First-principles data

Calculations on Cd_Al (next to 4 P) in ordered In0.5Al0.5P0.75As0.25 (Pmm2) (1 in 8) with r2SCAN+D3(BJ) yield a computed width of the largest electronic gap close to E_F of 1.742 eV and a computed HOMO-LUMO energy gap ΔE_HL of 0.000 eV.
As measured, undoped As2MgSi (I-42d) has a band gap of 1.83 eV. Calculations on Ge_As in chalcopyrite As2MgSi (1 in 16) with vdW-DF2 yield a computed width of the largest electronic gap close to E_F of 1.081 eV and a computed HOMO-LUMO energy gap ΔE_HL of 0.165 eV.